Formula  Symmetry  System  Functional  Remark  Result  observed
SiSn  P-6m2  +1.5% biaxial strain in the (0001) plane  PBE  -  energy relative to the unstrained structure 5.080 meV atom⁻¹; average in-plane normal stress (+ tensile, − compressive) 1.822 GPa  -
bcc tantalum metal  -  P = 8 GPa  PET-OMAD-S (machine-learned potential)  -  bulk modulus B_0 205 GPa  Ta (Im-3m) at ambient pressure: bulk modulus 200 GPa
Ru2Al3  No. 139  -  r2SCAN  -  enthalpy of formation -0.77 eV atom⁻¹  -
AlBPSb  No. 156  uniaxial strain ε = +2.4% along [0001]  PBEsol  -  volume per atom 19.6 Å³ per atom  -
titanium (Ti)  No. 191  -0.5% equibiaxial strain in (0001)  GFN1-xTB (tight binding)  without LO-TO splitting  maximum zone-center phonon frequency (no LO-TO splitting) 288 cm^-1  -
wurtzite boron phosphide  No. 186  P = 16 GPa  LDA  -  volume per atom 10.5 Å³ per atom  BP (F-43m) at ambient pressure: volume 11.68 Å³/atom (diffraction)
rutile GeO2  P42/mnm  -2.4% biaxial strain in the (001) plane  PBEsol  -  elastic stiffness constant C33 523.3 GPa; elastic stiffness constant C44 157.5 GPa; energy relative to the unstrained structure 13.38 meV atom⁻¹; average in-plane normal stress (+ tensile, − compressive) -9.766 GPa; Poisson's ratio (Voigt–Reuss–Hill average) 0.284  unstrained GeO2 (rutile structure, P42/mnm): C33 599.4 GPa (298 K), C44 161.5 GPa (298 K); unstrained GeO2 (rutile, P42/mnm): Poisson's ratio 0.256 (293 K, Hill average of single-crystal elastic constants, ultrasonic pulse)
Al2AsSb  No. 115  -  PET-OMat-S (machine-learned potential)  doubtful  lattice thermal conductivity (κ_xx + κ_yy + κ_zz)/3 at room temperature 36.38 W/mK; κ_lat ⊥ c at room temperature 38.29 W/mK; lattice thermal conductivity parallel to c (300 K) 32.55 W/mK; average lattice thermal conductivity of the isotopically pure crystal at room temperature 36.99 W/mK  -